First-principles data

In the lab, Rb2S (Fm-3m) shows a volume of 37.31 Å³/atom (diffraction). We ran HSE06+D3 on Rb₂S (Pnma) and found that its volume is 32 Å³/atom.